First-principles data

tetragonal ordered Ge$_{0.5}$Si$_{0.5}$O$_{2}$ in I4$_{1}$md, no. 109, -1% uniaxial strain along [110] by rigid-ion Morse (force field) → cell volume per atom 9 Å3/atom
Mg2Y2LuIn in P-3m1 by PET-OMAD-S (machine-learned potential) → cell volume per atom 25 Å3/atom
delafossite PdCoO$_{2}$, -1.6% biaxial strain in the (10-10) plane by r2SCAN → cell volume per atom 10 Å3/atom
monoclinic BiSbSeTe$_{2}$ in P2/m, no. 10 by HSE06+D3(BJ) → cell volume per atom 30 Å3/atom
tetragonal WMo$_{2}$Pt in P4$_{2}$/mmc, no. 131 by EAM (force field) → cell volume per atom 16 Å3/atom
rhombohedral Al$_{2}$Ni$_{3}$As in R$\bar{3}$m, no. 166 by PBEsol → cell volume per atom 13 Å3/atom
stannite BeCu$_{2}$SnS$_{4}$ by PET-OMAD-S (machine-learned potential) → cell volume per atom 18 Å3/atom
monoclinic ordered InSe$_{0.5}$S$_{0.5}$ in P2/m, no. 10 by PET-OMAD-S (machine-learned potential) (remark: doubtful: it relaxed to a cell whose proportions differ from the given one's by over 8%) → cell volume per atom 24 Å3/atom
half-Heusler MgPtSb in F-43m by HSE12s → cell volume per atom 21 Å3/atom
BeZnSe2 in P-4m2 by PBEsol → cell volume per atom 20 Å3/atom
InGa3N3As in Cm by LDA → cell volume per atom 14 Å3/atom
tetragonal Ti$_{4}$NiCu$_{3}$ in P4mm, no. 99 by HSE06 → cell volume per atom 14 Å3/atom
orthorhombic ordered Mg$_{0.5}$Zn$_{0.5}$O in Pmmn, no. 59, at 12 GPa by PET-OMat-S (machine-learned potential) → cell volume per atom 9 Å3/atom
cubic Ta$_{3}$Sn in Pm$\bar{3}$n, no. 223 by PBEsol → cell volume per atom 18 Å3/atom; vs observed: volume 18.36 Å³/atom (diffraction)
hexagonal Zr$_{2}$Te in P6$_{3}$/mmc, no. 194 by PBEsol → cell volume per atom 24 Å3/atom
hexagonal CaNbB$_{4}$ in P6/mmm, no. 191 by optB88-vdW → cell volume per atom 11 Å3/atom
Ti2SiC in P63/mmc by PBEsol → cell volume per atom 13 Å3/atom
Ba2SrMg2As4 in C2/m by PBEsol → cell volume per atom 28 Å3/atom
stannite Cu$_{2}$ZnSiTe$_{4}$, +2.4% biaxial strain in the (100) plane by r2SCAN → cell volume per atom 27 Å3/atom
trigonal ordered Mg$_{0.5}$Zn$_{0.5}$Se in P3m1, no. 156, -1% uniaxial strain along [0001] by WC → cell volume per atom 25 Å3/atom
Zr2AgAl2 in P4/mbm by PET-OMat-S (machine-learned potential) → cell volume per atom 19 Å3/atom
hexagonal TiAg$_{3}$ in P6$_{3}$/mmc, no. 194 by HSE06 (remark: doubtful) → cell volume per atom 18 Å3/atom
AgCuGa in P-6m2 by HSE06 → cell volume per atom 15 Å3/atom
tetragonal CaPd$_{2}$P$_{4}$ in I4/mmm, no. 139 by optB86b-vdW → cell volume per atom 19 Å3/atom